DFT results

TaNbC2 [P4/mmm]
functional: GGA-PBE
mean density of states in a window of roughly ±0.4 eV centred on E_F: 0.345 states/eV per atom
ΔH_mix relative to TaC (Fm3̄m) and NbC (Fm3̄m): -1.973 meV per atom

PbSnO₂ [P4mm], atomically thin sheet, 2 layers
functional: rev-vdW-DF2
cleavage energy E_cl: 0.56 J/m²

Sn3Ge8C [Pm], neutral Sn vacancy (next to 2 Ge and 2 Sn), 24-atom cell
functional: LDA
average nearest-neighbor outward relaxation at the defect site: -0.600 angstrom
maximum host-atom displacement: 2.089 angstrom

W₂MoSi₆ [Fmmm], neutral Si monovacancy (V(Si)) (next to 1 Mo, 5 Si and 4 W), 27-atom cell
functional: GGA-PBE
mean density of states in a window of roughly ±0.4 eV centred on E_F: 0.342 states/eV per atom

CdIn₂, (001) slab, about 8 Å thick ({111} on the underlying cubic axes), with Sn for the outermost In
functional: GGA-PBEsol
average distance from each atom to its closest neighbor: 3.076 angstrom
geometric thickness (center to center of the outermost atoms): 4.913 angstrom
shortest interatomic distance between a substituted site and the remainder of the film: 3.076 angstrom

TaMo₃S₆Se₂ [Pm]
functional: GGA-PBE
remark: doubtful
mean density of states in a window of roughly ±0.4 eV centred on E_F: 0.252 states/eV per atom

AlBN₂ [P3m1], (112̄0) surface plane, 7.1 Å film
functional: PBE0@PBE
calculated energy gap: 4.02 eV

MoRu [P6̄m2], (112̄0) surface plane, 12.3 Å film
functional: LDA
remark: doubtful: it includes the strain energy of another functional's geometry
surface energy per unit area: 3.13 J/m²

rock-salt InSe [Fm3̄m], (110) surface plane, 4.2 Å film
functional: GGA-PBE
work function Φ: 4.95 eV
observed: InSe (R3m): work function 4.5 eV ((001) face, XPS secondary-electron cutoff)

Zr₂Ti₃N₅ [C2/m]
functional: r2SCAN+rVV10
mean density of states in a window of roughly ±0.4 eV centred on E_F: 0.401 states/eV per atom

W₃GeSi₅ [Fmm2], (010) surface plane, 6.9 Å film
functional: GGA-PBE
surface energy per unit area: 2.29 J/m²

cubic SnTe, neutral Te monovacancy (V(Te)), 32-atom cell, Te-rich
functional: PET-OMat-S (machine-learned potential)
formation energy E_f: 1.79 eV